First-principles data

full-Heusler Ru2TiSi (-0.5% strain applied along the [110] axis) was studied in r²SCAN, where its atomic volume equals 13.2 Å³/atom.

monoclinic TiZn2Ag4GeTe8 [C2, monoclinic] was studied in r²SCAN, where its atomic volume equals 30.6 Å³/atom.

Pt5Cu [P-62m] was studied in EAM (force field), where its atomic volume equals 14.4 Å³/atom.

Within HSE06, tetragonal Ag5F4I [I4/m, tetragonal] is found to have an atomic volume of 18.0 Å³/atom.

Within PBEsol, Ti3MoC3N [R3m] is found to have an atomic volume of 9.8 Å³/atom.

Within PBEsol, hexagonal MnS (manganese sulfide) [P63/mmc, hexagonal] (remark: not the ground state) is found to have an atomic volume of 12.4 Å³/atom. When MnS (F-43m) is measured, the volume is 21.95 Å³/atom (diffraction).

tetragonal Al2Mn2Ba [I4/mmm, tetragonal] was studied in MACE-MPA-0 (machine-learned potential) (remark: doubtful: it relaxed to a cell whose proportions differ from the given one's by over 8%), where its atomic volume equals 22.4 Å³/atom.

orthorhombic In3Ca7O2 [Cmmm, orthorhombic] (P = 0.5 GPa) was studied in PBEsol, where its atomic volume equals 22.8 Å³/atom.

Within r²SCAN, trigonal Pb5Sn6Si5 [P3m1, trigonal] is found to have an atomic volume of 31.8 Å³/atom.

monoclinic NbLuSe4 [C2/c, monoclinic] (-0.5% equibiaxial strain in (001)) was studied in PET-OMat-S (machine-learned potential), where its atomic volume equals 24.3 Å³/atom.

trigonal NiIr2 [P-3m1, trigonal] (+0.75% equibiaxial strain in (11-20)) was studied in PBEsol, where its atomic volume equals 13.2 Å³/atom.

β-lithium orthotantalate was studied in HSE06, where its atomic volume equals 9.3 Å³/atom. In the lab, Li3TaO4 (C2/c) shows a volume of 9.43 Å³/atom (293 K, diffraction).

tetragonal ordered In0.5Al0.5Te [I4/mcm, tetragonal] (initial structure: I4/mcm) was studied in r²SCAN, where its atomic volume equals 31.3 Å³/atom.

Within r²SCAN, hexagonal ZnAu5 [P-62m, hexagonal] is found to have an atomic volume of 17.0 Å³/atom.

TiNb2 [Cmcm] (+1% biaxial strain in the (100) plane) was studied in r²SCAN, where its atomic volume equals 17.8 Å³/atom.

Within MACE-MPA-0 (machine-learned potential), tetragonal Ni6Ti4ScMg [I4/mmm, tetragonal] (-2.4% strain applied along the [110] axis) is found to have an atomic volume of 14.2 Å³/atom.

WRu3 [Imm2] was studied in PET-OMat-S (machine-learned potential), where its atomic volume equals 14.4 Å³/atom.

Within PBEsol, hexagonal Pt2Si3 [P63/mmc, hexagonal] (P = 4 GPa) is found to have an atomic volume of 15.5 Å³/atom.

3R graphite (carbon) (P = 8 GPa) was studied in vdW-DF-cx, where its atomic volume equals 7.7 Å³/atom. When C (R-3m) at ambient pressure is measured, the volume is 8.74 Å³/atom (diffraction).

monoclinic Ni3PtCo4 [C2/m, monoclinic] (-1.5% equibiaxial strain in (100)) was studied in EAM (force field), where its atomic volume equals 11.1 Å³/atom.

Within HSE06, CuAlTe2 [I-42d] (+3% biaxial strain in the (001) plane) is found to have an atomic volume of 28.4 Å³/atom.

triclinic Al2SSeTe [P1, triclinic] (P1-type order, 62% pairs of dissimilar atoms) was studied in r²SCAN, where its atomic volume equals 26.7 Å³/atom.

rhombohedral Al4RuCoRh2 [R-3m, rhombohedral] was studied in r²SCAN, where its atomic volume equals 12.7 Å³/atom.

orthorhombic Ga2Pd5Sr [Immm, orthorhombic] was studied in PBEsol, where its atomic volume equals 17.4 Å³/atom.